Computed values

Q: What does r2SCAN meta-GGA give for CuBO2 (space group I-4m2) (temperature: 300)?
A: The LTC in the direction of easiest heat flow at room temperature from the phonon Boltzmann equation at the r2SCAN level is 119.20 W/m·K, the directionally averaged lattice thermal conductivity κl at room temperature for a monoisotopic composition (Peierls–Boltzmann equation, r2SCAN) is 103.86 W/m·K, the 4ph scattering rate Γ_4ph normalised by the total rate for heat-carrying modes at room temperature (BTE with r2SCAN force constants) is 12.9 %, the phonon mean free path at 50% cumulative lattice thermal conductivity at room temperature (BTE, r2SCAN) is 67.2 nm, the lattice thermal conductivity along the a axis at room temperature from the Boltzmann transport equation with r2SCAN is 119.20 W/m·K and the phonon thermal conductivity along b at room temperature from r²SCAN Boltzmann transport calculations is 119.20 W/m·K.

Task: estimate the r2SCAN+rVV10, for the best-conducting or the mean polarisation result for ThTe (space group Fm-3m) (remark: above a zero of ε1 at 2.32 eV that is too damped to count).
Answer: lowest plasmon excitation energy (polarization-averaged or polarized along the best-conducting direction) 11.79 eV

Q: What does Boltzmann equation in r2SCAN give for ordered TlAgHg0.5Zn1.5As2Se6 (space group C2) (temperature: 300)?
A: The direction-averaged lattice contribution to the thermal conductivity at room temperature from Boltzmann transport theory at the r2SCAN level is 0.28 W/m·K, the lattice thermal conductivity along the least conductive direction at room temperature (BTE, r2SCAN) is 0.28 W/m·K, the ratio of maximum to minimum directional lattice thermal conductivity at room temperature from the Boltzmann transport equation with the r2SCAN functional is 1.03, the r2SCAN average phonon linewidth-to-frequency ratio at room temperature is 5.8 % and the r2SCAN coherence fraction κC/(κP + κC) at room temperature is 56 %.

Task: estimate the r2SCAN+U, from the elastic constants result for NiO2 (space group Fd-3m).
Answer: longitudinal sound velocity vl (polycrystalline average) 6.62 km s⁻¹, polycrystalline transverse sound velocity 3.81 km s⁻¹ and Debye characteristic temperature from elastic data 581 K

Q: What does r2SCAN meta-GGA give for BaNiO3 (space group P63cm) (temperature: 300)?
A: The LTC in the direction of easiest heat flow at room temperature from the phonon Boltzmann equation at the r2SCAN level is 36.70 W/m·K, the directionally averaged lattice thermal conductivity κl at room temperature for a monoisotopic composition (Peierls–Boltzmann equation, r2SCAN) is 15.46 W/m·K, the 4ph scattering rate Γ_4ph normalised by the total rate for heat-carrying modes at room temperature (BTE with r2SCAN force constants) is 11.7 %, the phonon mean free path at 50% cumulative lattice thermal conductivity at room temperature (BTE, r2SCAN) is 19.0 nm, the lattice thermal conductivity along the a axis at room temperature from the Boltzmann transport equation with r2SCAN is 2.62 W/m·K and the phonon thermal conductivity along b at room temperature from r²SCAN Boltzmann transport calculations is 2.62 W/m·K.

Task: estimate the HSE06 hybrid DFT result for Y2HfGeTe6 (space group C2/m).
Answer: computed minimum direct energy gap 1.87 eV and computed electronic band gap Eg with SOC included 0.91 eV

Q: What does Boltzmann equation in r2SCAN+rVV10 give for AgAuAs2Te2 (space group P-1)?
A: The fractional contribution of intermode tunnelling to κph at room temperature from the phonon Boltzmann equation in r2SCAN is 2.82 %, the ratio of maximum to minimum directional lattice thermal conductivity at room temperature from the Boltzmann transport equation with the r2SCAN functional is 2.21, the lattice thermal conductivity along the least conductive direction at room temperature (BTE, r2SCAN) is 1.36 W/m·K, the average phonon linewidth-to-frequency ratio at room temperature from the Boltzmann transport equation with r2SCAN is 1.41 % and the direction-averaged lattice contribution to the thermal conductivity at room temperature from Boltzmann transport theory at the r2SCAN level is 2.29 W/m·K.

Q: What does HSE06 hybrid DFT give for SrTiO3 (space group R-3c)?
A: The volume is 11.8 Å3/atom.
In the lab, SrTiO3 (Pm-3m) shows a volume of 11.85 Å³/atom (diffraction).